Simulation summary

Q: What does HSE06 give for CsMg4SbBi2 (P4/mmm)?
A: The volume is 33.2 Å³/atom.

Q: What does PBEsol give for Cu6InSn (P-6m2) (biaxial ε∥ = +0.75%, (0001) plane)?
A: The volume is 13.9 Å³/atom.

Experiment gives Li2GeO3 (Cmc21) a volume of 10.66 Å³/atom (diffraction).
Task: estimate the PBEsol result for Li2GeO3 (Cmc2_1).
Answer: volume 10.6 Å³/atom

Q: What does MACE-MPA-0 (machine-learned potential) give for GaAl4AsSb4 (Cm)?
A: The volume is 28.4 Å³/atom.